DFT results

| crystal | symmetry | system | experimental value | method | remark | result |
|---|---|---|---|---|---|---|
| NbZrVS6 | #156 | - | - | DFT-LDA | - | density of states within about 0.2 eV of the Fermi energy 0.479 states/eV per atom; spin polarization near EF 22.99 %; maximum spin magnetic moment on a single atom 0.963 μB |
| MnRhNiIn | #47 | - | - | DFT (PBEsol) | - | formation energy per atom -0.15 eV per atom |
| AgGaTe2 | #156 | - | AgGaTe2 (I-42d): formation enthalpy = -140.2 kJ/mol | HSE06 hybrid DFT | doubtful: it includes the strain energy of another functional's geometry | formation energy per atom -0.18 eV per atom |
| Ba2NiPtS6 | P3m1 | - | - | DFT (PBEsol) | - | D_calc 5.532 g/cm^3; average distance from each atom to its closest neighbor 2.488 Å; unit-cell parameter a 6.520 Å; c 5.876 Å; mean bond length between the S site and its 2 nearest neighbours 2.329 Å |
| InAlPSb | #11 | biaxially strained by +2% in the (001) plane, cell otherwise fixed | - | HSE06 hybrid DFT | - | theoretical band gap 0.00 eV |
| In2GaAs3 | #12 | - | - | PET-MAD-S 1.6 (machine-learned potential) | - | mean atomic volume 22.6 Å³ per atom |
| CrPd6Au2 | #12 | - | - | MACE-MPA-0 (machine-learned potential) | not the ground state; without LO-TO splitting | highest Γ-point phonon frequency 176 cm⁻¹ |
| TiMn2Fe5 | #139 | at 2.5 GPa | - | DFT (PBEsol) | doubtful | net magnetization 0.54 μB/atom |
| Ta4C5 | #87 | same cell size and shape as Ta4N5 | - | DFT (PBEsol) | - | density of states within about 0.2 eV of the Fermi energy 0.383 states/eV per atom |
| cubic perovskite BaTiO3 | - | +1.5% shear deformation between [001] and [110] | - | PET-MAD-S 1.6 (machine-learned potential) | - | strain energy Es 1.159 meV/atom; shear stress 1.914 GPa |
| pyrite-type PbO2 | - | +3% [001] uniaxial strain | unstrained PbO2 (P42/mnm): volume = 13.88 Å³/atom (diffraction) | MACE-MPA-0 (machine-learned potential) | - | mean atomic volume 13.7 Å³ per atom |
| Cu2CdTiSe2Te2 | #42 | - | - | PET-MAD-S 1.6 (machine-learned potential) | - | compression modulus 58 GPa |
| C8H4Cl2N2 | #15 | at 2 GPa | - | r²SCAN+D3(BJ)-ATM | - | reciprocal of the direction-averaged inverse hole effective mass 1.511 m_e |
| C15 PuRu2 | - | - | - | r2SCAN meta-GGA | doubtful | frequency of the lowest Γ-point optical mode (negative values denote imaginary frequencies) 85.03 cm⁻¹ |
| SiO2 | #230 | biaxially strained by +0.75% in the (111) plane | unstrained SiO2 (P42/mnm): optical gap = 8.75 eV (single crystal, 290 K, optical absorption threshold) | DD-PBE0 | - | theoretical min. direct gap 10.62 eV |
| Re3Pt12Cu | P4/mmm | - | - | r2SCAN meta-GGA | - | formation energy per atom 0.03 eV per atom |
| Ba2CoOsO6 | P4/mmm | P4/mmm order with 67% unlike pairs | - | WC | - | density of states within about 0.4 eV of the Fermi energy 0.625 states/eV per atom; spin polarization near EF -9.41 %; maximum spin magnetic moment on a single atom 2.433 μB |
| Ga2STe2 | #44 | biaxially strained by +0.75% in the (100) plane | - | HSE06 hybrid DFT | - | theoretical band gap 2.40 eV |
| CaV3O8 | P21/m | - | - | HLE16 | - | maximum spin magnetic moment on a single atom 1.313 μB |
| La4RhAg3 | #25 | biaxially strained by -1.5% in the (100) plane | - | r2SCAN meta-GGA | - | unit-cell parameter a 4.160 Å; unit-cell parameter b 4.822 Å; c 10.90 Å; D_calc 7.460 g/cm^3; average distance from each atom to its closest neighbor 2.926 Å; minimum first-shell coordination distance d_min of La 2.580 Å |
| MnZn2InN | #123 | - | - | MS-B86bl | - | density of states within about 0.2 eV of the Fermi energy 0.402 states/eV per atom; spin polarization near EF 11.20 %; maximum spin magnetic moment on a single atom 3.527 μB |
| rock-salt TaC | - | biaxially strained by -3.6% in the (111) plane | - | MS-B86bl | - | density of states within about 0.2 eV of the Fermi energy 0.288 states/eV per atom; mean Fermi velocity ⟨vF⟩ 10.13 10⁵ m/s; strain energy Es 63.04 meV/atom; average in-plane stress (σxx + σyy)/2 (tensile > 0) -26.39 GPa |
| TiBi | #198 | - | - | PBEsol+DMFT | - | theoretical band gap 0.00 eV |
| Fe6Al2O | Fm-3m | - | - | PET-OMat-S (machine-learned potential) | - | frequency of the lowest Γ-point optical mode (negative values denote imaginary frequencies) 49.86 cm⁻¹ |